compound, space group, case, observed, theory, remark, result
HfTe2, No. 164, -, -, r²SCAN+rVV10, -, lowest zone-center optical phonon frequency (negative if imaginary) 94.10 cm-1
In3GaTeSe3, P3m1, at 2 GPa, -, PBE+D3(BJ), without LO-TO splitting, top zone-centre optical mode 260 cm-1
Fe2Sr2OS2F2, No. 139, +2% uniaxial strain along [100], "Fe2Sr2OS2F2 (I4/mmm): ordered moment = 3.3 μB (for Fe, give or take 0.1, taking the structure to be a non-collinear two-k one, at 12 to 20 K, by neutron diffraction, on a powder)", revTPSS, -, DOS near E_F (about ±0.2 eV) 0.315 states/eV per atom; spin polarization near the Fermi level -59.64 %; largest local magnetic moment (spin contribution) 3.480 μB
CsRb2Mn2F7, I4/mmm, -, -, PBE+U, -, largest local magnetic moment (spin contribution) 4.660 μB
AgCuSe, Cmcm, +5.4% shear strain between [001] and [100], -, MACE-MPA-0+D3(BJ) (machine-learned potential), -, lowest zone-center optical phonon frequency (negative if imaginary) 35.67 cm-1
Mn9Li2O19, No. 12, -, -, PBE+U, -, total magnetic moment per atom 0.90 μB per atom
Ti3Ni3Ga2B, Amm2, -1% biaxial strain in the (001) plane, -, GGA-PBEsol, -, longest Ga–X distance (X = first-shell neighbor) 2.954 Å; out-of-plane strain ε_⊥ for the (001) orientation 0.970 %
ordered HfSe0.5Te1.5, No. 156, -, -, PBE+D3(BJ), -, mass density 8.139 g/cm³; mean NN distance 2.819 Å; lattice parameter along the a axis 3.791 Å; c-axis lattice parameter 13.42 Å; average distance from the Hf site to its 6 nearest neighbors 2.838 Å
TaNbCN, P-6, -, -, PET-OMat-S (machine-learned potential), -, compression modulus 275 GPa
MgCdSn2O6, R3, +2% biaxial strain in the (0001) plane, -, GGA-PBE, -, calculated smallest direct gap 1.494 eV
CSiO4, No. 20, -, -, GGA-PBE, -, atomic volume 10.6 Å³ per atom
MnSe, No. 194, at 16 GPa, -, GGA-PBEsol, not the ground state; without LO-TO splitting, top zone-centre optical mode 283 cm-1